| Formula | Symmetry | System | Method | Remark | Result | experiment |
|---|---|---|---|---|---|---|
| GeSiB39As39 | Pmm2 | (031) surface plane | DFT (r2SCAN) | may be polar | surface energy 1.98 J/m² | - |
| Pt2IrTeSe5 | P2/m | - | DFT (r2SCAN) | - | net moment 0.00 μB per atom | - |
| HfRa | P4/nmm | - | r2SCAN+D4 | - | volume 37.0 Å³ per atom | - |
| SbAsTe3 | C2/m | - | r2SCAN's bands fitted to HSE06's (with spin-orbit coupling) | - | band gap of the bands used, in HSE06 with spin-orbit coupling 0.64 eV | - |
| NiZrB2O6 | R-3 | - | hybrid DFT (HSE06) | - | calculated band gap 5.15 eV | - |
| In4NiPr | Cmcm | - | DFT (r2SCAN) | - | bulk modulus 74 GPa | - |
| Cu2Rb2SeS | P-6m2 | - | r2SCAN+rVV10 | - | volume 24.2 Å³ per atom | - |
| CuAg4I5 | P-1 | - | r2SCAN+rVV10 | - | shear modulus 7 GPa; Young's modulus 18 GPa | - |
| AlFe5S8 | P3m1 | - | DFT (r2SCAN) | - | resistivity times mean free path 50.5 10⁻¹⁶ Ω m²; resistivity times mean free path, along the best axis 33.7 10⁻¹⁶ Ω m²; spin polarisation of the current, negative for the minority spin 0.00 % | - |
| thallous iodate | R3m | - | DFT (r2SCAN) | - | energy of formation -0.56 eV per atom | formation enthalpy = -267.4 kJ/mol, or -0.5542 eV/atom (298.15 K, evaluated thermochemical data) |
| Au3Cs2 | Immm | - | r2SCAN+rVV10 | - | energy of formation -0.27 eV per atom | - |
| marcasite-type osmium diantimonide | - | - | DFT (r2SCAN) | - | bulk modulus 139 GPa | - |
| Zr2BN | Cmcm | spin-orbit: if heavy | DFT (r2SCAN) | - | resistivity at 300 K of a square wire 8 nm wide in r2SCAN, with any correction for spin-orbit coupling 41.4 μΩ cm | - |
| PtTiSi | F-43m | - | r2SCAN+rVV10 | - | net moment 0.00 μB per atom | - |
| TlAu2Na | P6_3/mmc | (10-10) surface plane | DFT (r2SCAN) | perhaps lowered by a distortion | surface energy 0.43 J/m² | - |
| MgNi | Pm-3m | (211) surface | DFT (r2SCAN) | - | work function 3.80 eV | - |
| WTa2C2 | R3m | - | a learned potential, on a structure that the potential relaxed and DFT didn't | - | volume by a learned potential, on a structure that it relaxed and DFT didn't 12.23 Å³ per atom; formation energy by a learned potential, on a structure that it relaxed and DFT didn't -0.493 eV per atom; energy above rivals by a learned potential, on a structure that it relaxed and DFT didn't 96 meV per atom | - |
| NpCdO4 | Cmmm | - | r2SCAN+U | - | calculated least direct gap 2.02 eV | - |
| LLF | P2_1/c | - | DFT (r2SCAN) | - | density 6.32 g/cm³; energy above competing phases 62 meV/atom; cohesive energy 5.52 eV/atom | LiLuF4 (scheelite, I41/a): density = 6.186 g/cm³ (300 K) |
| CdNa2GeSe4 | I-4 | - | hybrid DFT (HSE06) | - | calculated band gap 2.50 eV | - |
| L12 CuNi3 | - | (111) surface plane | DFT (r2SCAN) | - | surface energy 1.98 J/m² | - |
| Pb4Lu2O7 | P-42m | - | DFT (r2SCAN) | - | net moment 0.00 μB per atom | - |
| thiospinel Zr2MgS4 | - | - | DFT (r2SCAN) | - | density 3.68 g/cm³; energy above competing phases 87 meV/atom; cohesive energy 5.28 eV/atom; states at Fermi level 0.53 per eV per atom | - |
| Po3Se4 | P3_121 | - | r2SCAN+rVV10 | - | shear modulus 18 GPa; Young's modulus 45 GPa | - |